Computed values

| Formula | Symmetry | System | Theory | Remark | Minimum direct gap from r²SCAN-based G₀W₀ [eV] | Smallest vertical gap minus band gap by single-shot GW on r2SCAN orbitals [eV] | observed |
|---|---|---|---|---|---|---|---|
| chalcopyrite AgAlSe2 | I-42d, no. 122 | start: r²SCAN | G0W0 from r²SCAN | - | 2.61 | 0.00 | band gap 2.5 eV |
| Sb(N3)3 | P-1, no. 2 | start: r²SCAN | G0W0 from r²SCAN | - | 4.36 | 0.03 | - |
| tellurobismuthite (Bi2Te3) | - | start: r²SCAN | G0W0 from r²SCAN | - | 0.89 | 0.00 | smallest direct gap 0.18 eV |
| pyrochlore Y2Hf2O7 | - | - | G0W0 from r²SCAN | - | 5.40 | 0.00 | - |
| ZnGeTeO6 | P312, no. 149 | start: r²SCAN | G0W0 from r²SCAN | - | 4.74 | 0.12 | - |
| Bi4Te3S3 | R3m, no. 160 | start: r²SCAN | G0W0 from r²SCAN | - | 0.78 | 0.00 | Bi2Te1.5S1.5 (alloy, R-3m): band gap 0.2 eV (ARPES at 10-80 K) |
| HfZrO4 | P-4m2, no. 115 | start: r²SCAN | G0W0 from r²SCAN | - | 6.46 | 0.08 | - |
| wurtzite SiC | - | start: r²SCAN | G0W0 from r²SCAN | - | 5.40 | 1.89 | SiC (3C, F-43m): smallest direct gap 6.0 eV (298 K) |
| SbAsSe3 | Pnma | start: r²SCAN | G0W0 from r²SCAN | - | 1.03 | 0.05 | - |
| α-PbO | P4/nmm | start: r²SCAN | G0W0 from r²SCAN | - | 3.33 | 1.24 | smallest direct gap 2.84 eV (300 K, optical absorption) |
| chalcopyrite CdGeP2 | - | start: r²SCAN | G0W0 from r²SCAN | - | 1.65 | 0.00 | band gap 1.8 eV (chalcopyrite, 298 K) |
| BaSn3O4 | P-62c | start: r²SCAN | G0W0 from r²SCAN | - | 3.13 | 0.00 | - |
| CdAl4As4S | Pmn2_1, no. 31 | start: r²SCAN | G0W0 from r²SCAN | - | 2.65 | 0.00 | - |
| MgHgSeS | R3m, no. 160 | start: r²SCAN | G0W0 from r²SCAN | - | 1.48 | 0.00 | - |
| Bi2SnSe4 | R-3m | start: r²SCAN | G0W0 from r²SCAN | - | 0.53 | 0.00 | - |
| Ra2Ti3Nb4O18 | P2_1/c, no. 14 | - | G0W0 from r²SCAN | - | 4.58 | 0.06 | - |
| SrCa(O2)2 | C2, no. 5 | start: r²SCAN | G0W0 from r²SCAN | - | 6.82 | 0.53 | - |
| Ba2HfO4 | I4/mmm | start: r²SCAN | G0W0 from r²SCAN | - | 5.54 | 0.21 | - |
| Ag2MgGeTe4 | I-4 | start: r²SCAN | G0W0 from r²SCAN | - | 1.19 | 0.00 | - |
| Ca2Hf3O8 | C2/m, no. 12 | start: r²SCAN | G0W0 from r²SCAN | - | 6.79 | 0.15 | - |
| Er4Zr3O12 | P-1, no. 2 | start: r²SCAN | G0W0 from r²SCAN | 4f levels left out | 6.56 | 0.12 | - |
| antiperovskite Sr3SbN | Pm-3m, no. 221 | start: r²SCAN | G0W0 from r²SCAN | - | 1.19 | 0.00 | band gap 1.15 eV (powder, diffuse reflectance) |
| Ge4SeS3 | P-1, no. 2 | start: r²SCAN | G0W0 from r²SCAN | - | 1.81 | 0.00 | - |
| Ca5Al6O14 | Cmc21 | start: r²SCAN | G0W0 from r²SCAN | - | 7.23 | 0.02 | - |